First-principles data

compound & symmetry & system & theory & result & experiment \\
\hline
ordered ZrBr$_{1.5}$Cl$_{1.5}$ & Pmmn, no. 59 & - & r2SCAN+rVV10 & volume 29 A^3/atom & - \\
Zn2Ni3O6 & C2/m & - & r2SCAN+rVV10 & ρ 6.31 g/cm³; E$_{compound}$ − E$_{competing}$ phases 99 meV/atom; cohesive energy 4.47 eV/atom; DOS at the Fermi level 0.36 per eV per atom & - \\
ZnReF$_{6}$ & P4/m, no. 83 & - & r²SCAN & highest magnetic moment on any atom 1.42 μ_B; saturation magnetization 0.00 T; FM stabilisation energy against the most favourable competing order -96 meV per magnetic atom & - \\
Zn$_{3}$Ni$_{3}$Co$_{2}$Se$_{8}$ & P$\bar{4}$, no. 81 & transition: Curie & r2SCAN linear response & linear-response Curie–Weiss temperature Θ$_{CW}$ -330 K; magnon band width W$_{mag}$ (linear-response method) 178 meV & - \\
cubic FeF$_{3}$ & Pm$\bar{3}$m, no. 221 & - & HSE & theoretical lowest direct bandgap 5.58 eV; ρ 3.28 g/cm³ & FeF3 (hexagonal): density 3.52 g/cm³ \\
UOS & P4/nmm, no. 129 & - & r²SCAN & volume 17 A^3/atom & volume 16.43 Å³/atom (100 K, diffraction) \\
KCdCl$_{3}$ & Pnma, no. 62 & - & r2SCAN+rVV10 & formation energy per atom -1.8 eV/atom & formation enthalpy -844.7 kJ/mol (298 K, quoted from Glushko's handbook) \\
CsFe$_{2}$As$_{2}$ & I4/mmm, no. 139 & - & GGA-PBE & formation energy per atom -0.3 eV/atom & - \\